Computed values

Calculations on NbP in P-6m2 with PW91 (remark: without LO-TO splitting) yield a highest optical phonon frequency at Γ of 359 cm⁻¹. Experiment gives NbP (I41md) a highest zone-centre phonon of 391 cm⁻¹ (single crystal, Raman at room temperature).